Q: What does optB86b-vdW give for CsAc5Bi4S2 [P-3m1]?
A: The calculated density is 7.86 g/cm³ and the energy relative to competing phases is 28 meV atom⁻¹.

Task: estimate the HSE06 result for rhombohedral La3SbTe3 [R3c].
Answer: computed band gap 0.98 eV

Q: What does GGA-PBE give for rhombohedral Cs6MgP2Te [R-3m]?
A: The formation energy is -0.54 eV atom⁻¹.

Q: What does r2SCANh give for Ga2O [P-3m1]?
A: The net magnetic moment μ is 0.00 μ_B/atom.

Q: What does r²SCAN give for trigonal KBiSiO5 [P321]?
A: The formation energy is -1.87 eV atom⁻¹.

Task: estimate the r2SCAN+rVV10 result for CaBe2As2 [P-3m1].
Answer: computed minimum vertical gap between the valence and conduction bands 1.72 eV

Q: What does r2SCAN+U give for Mn3O2(PO4)2 [P-1] (remark: the magnetic order is undecided)?
A: The highest magnetic moment on any atom is 3.34 Bohr magnetons, the magnetisation μ0M is 0.00 T and the energy advantage of parallel spin alignment over the best alternative arrangement is -20 meV per magnetic atom.

Task: estimate the PBEsol+DMFT at 600 K result for tetragonal thallium molybdenum oxide TlMoO3 [P4mm] (double counting: following, kelvin: 600).
Answer: smaller of the magnetic-ion shares of the valence and conduction band edge states in DMFT, taken as 0 when no gap exists or a wide band sets it 0.0 %

Task: estimate the HSE06+D3 result for Al4SiAs2S [I-42m].
Answer: net magnetic moment μ 0.00 μ_B/atom

Task: estimate the GGA-PBE result for LiNbO3-type LiOsO3 [R3c].
Answer: calculated density 8.13 g/cm³, energy relative to competing phases -49 meV atom⁻¹, cohesion energy 5.23 eV atom⁻¹ and DOS at EF 0.09 per eV per atom

Q: What does r2SCANh give for cubic lithium copper sulfide Li5Cu3S4 [P-43m]?
A: The formation energy is -1.05 eV atom⁻¹.

Task: estimate the PBE+U result for cubic sodium manganese oxide NaMn3O4 [Pm-3m].
Answer: calculated density 4.74 g/cm³ and DOS at EF 0.24 per eV per atom

Task: estimate the r²SCAN result for orthorhombic ThVO4F [Cmce].
Answer: cell volume per atom 16.3 Å³ per atom

Q: What does vdW-DF-cx give for La2SbI2 [P-3m1]?
A: The formation energy is -1.42 eV atom⁻¹.

Q: What does HSE06 give for TlCu2GaSe4 [I-42m]?
A: The net magnetic moment μ is 0.00 μ_B/atom.

Q: What does r2SCAN+U give for monoclinic manganese vanadium fluoride MnVF5 [C2/c]?
A: The calculated density is 3.65 g/cm³.

Q: What does GGA-PBE give for monoclinic potassium iron aluminum oxide K2FeAlO4 [Pc]?
A: The computed band gap is 1.84 eV.

Q: What does r²SCAN give for trigonal intermetallic Li2IrCuZn2 [P-3m1]?
A: The K0 is 95 GPa.

Q: What does r2SCAN+rVV10 give for tetragonal sodium chromium molybdenum nitride Na2CrMoN4 [I-4]?
A: The cell volume per atom is 14.0 Å³ per atom.

Q: What does r²SCAN give for orthorhombic yttrium actinium palladium selenide YAcPdSe3 [Cmcm]?
A: The cell volume per atom is 24.6 Å³ per atom.

Q: What does r2SCAN+D4 give for rhombohedral La3SbO3F3 [R-3m]?
A: The formation energy is -3.74 eV atom⁻¹.

In the lab, Al2SiO5 (P-1) shows a volume of 9.19 Å³/atom (diffraction).
Q: What does r²SCAN give for Al2SiO5 [P21/m]?
A: The cell volume per atom is 10.9 Å³ per atom.

In the lab, LaIr3B2 (P6/mmm) shows a volume of 13.82 Å³/atom (diffraction).
Q: What does RPBE give for hexagonal lanthanum iridium boride LaIr3B2 [P6/mmm] (compare: mixture)?
A: The GGA-RPBE atomic volume is 14.27 Å³ per atom and the ΔEf (RPBE) is -0.630 eV atom⁻¹.

Task: estimate the r²SCAN result for rhombohedral osmium rhodium silicide Os3RhSi4 [R3] (remark: the magnetic order is undecided).
Answer: highest magnetic moment on any atom 0.22 Bohr magnetons, magnetisation μ0M 0.09 T, absolute value of the spin polarization at EF 22 % and energy advantage of parallel spin alignment over the best alternative arrangement 4 meV per magnetic atom